Comparing methods with experiment: longitudinal speed of sound

alpha-GeTe
- calculated, GGA-PBE: 3.321 km/s
- calculated, r2SCAN meta-GGA: 3.262 km/s
- calculated, MACE-MPA-0 (machine-learned potential): 2.957 km/s
- calculated, RPBE: 2.932 km/s
- calculated, DFT-LDA: 3.831 km/s
- calculated, PET-OMat-S (machine-learned potential): 3.067 km/s
- calculated, PET-MAD-S 1.6 (machine-learned potential): 3.26 km/s
- calculated, GGA-PBEsol: 3.733 km/s
- lab: 3.3 km/s (polycrystal, resonant ultrasound spectroscopy)
- lab: 2.98 km/s (polycrystal, 300 K, resonant ultrasound)
- lab: 3.384 km/s (rhombohedral, ceramic, 300 K, ultrasonic flaw detector)

CaMg2Sb2 (P-3m1)
- calculated, PET-OMAD-S (machine-learned potential): 4.345 km/s
- calculated, r2SCAN meta-GGA: 4.623 km/s
- calculated, PBE+D3(BJ): 4.543 km/s
- calculated, SevenNet-l3i5+D3(BJ) (machine-learned potential): 4.202 km/s
- calculated, RPBE: 4.393 km/s
- calculated, GGA-PBE: 4.413 km/s
- calculated, GGA-PBEsol: 4.475 km/s
- calculated, PET-OMat-S (machine-learned potential): 4.372 km/s
- lab: 4.33 km/s (polycrystal)

B1 LiBr
- calculated, r2SCAN meta-GGA: 3.912 km/s
- calculated, GGA-PBE: 3.709 km/s
- calculated, GGA-PBEsol: 3.868 km/s
- calculated, PBE+D3(BJ): 4.03 km/s
- calculated, PET-OMAD-S+D3(BJ) (machine-learned potential): 3.957 km/s
- calculated, DFT-LDA: 4.039 km/s
- calculated, RPBE: 3.491 km/s
- calculated, SCAN: 3.94 km/s
- lab: 3.621 km/s (isotropic speed)

zinc-blende InSb (F-43m)
- calculated, BLYP: 3.26 km/s
- calculated, GGA-PBEsol: 3.515 km/s
- calculated, MACE-MPA-0+D3(BJ) (machine-learned potential): 3.454 km/s
- calculated, GGA-PBE: 3.417 km/s
- calculated, optB88-vdW: 3.389 km/s
- calculated, DFT-LDA: 3.612 km/s
- calculated, SevenNet-l3i5 (machine-learned potential): 3.162 km/s
- calculated, rVV10: 3.38 km/s
- lab: 3.59 km/s (293 K)
- lab: 3.7 km/s

stibnite-type Bi2S3
- calculated, r²SCAN+rVV10: 3.01 km/s
- lab: 2.864 km/s

diamond cubic Si
- calculated, revTPSS: 8.729 km/s
- calculated, GGA-PBE: 8.694 km/s
- calculated, GFN1-xTB (tight binding): 8.315 km/s
- calculated, GGA-PBEsol: 8.697 km/s
- calculated, DFT-LDA: 8.781 km/s
- calculated, r2SCAN meta-GGA: 9.044 km/s
- calculated, SevenNet-l3i5 (machine-learned potential): 8.282 km/s
- calculated, BEEF-vdW: 8.8 km/s
- lab: 8.43 km/s (approximate)
- lab: 9.04 km/s

zinc-blende InP
- calculated, GGA-PBE: 4.706 km/s
- calculated, PET-MAD-S 1.6+D3(BJ) (machine-learned potential): 4.713 km/s
- calculated, DFT-LDA: 4.885 km/s
- calculated, GGA-PBEsol: 4.797 km/s
- calculated, SCAN: 4.95 km/s
- calculated, optB88-vdW: 4.67 km/s
- calculated, r2SCAN meta-GGA: 4.93 km/s
- calculated, optB86b-vdW: 4.71 km/s
- lab: 5.13 km/s (zincblende, 300 K)
- lab: 4.99 km/s
- lab: 5.16 km/s

orthorhombic CaGeO3 perovskite
- calculated, r2SCAN meta-GGA: 8.29 km/s
- lab: 8.15 km/s (perovskite)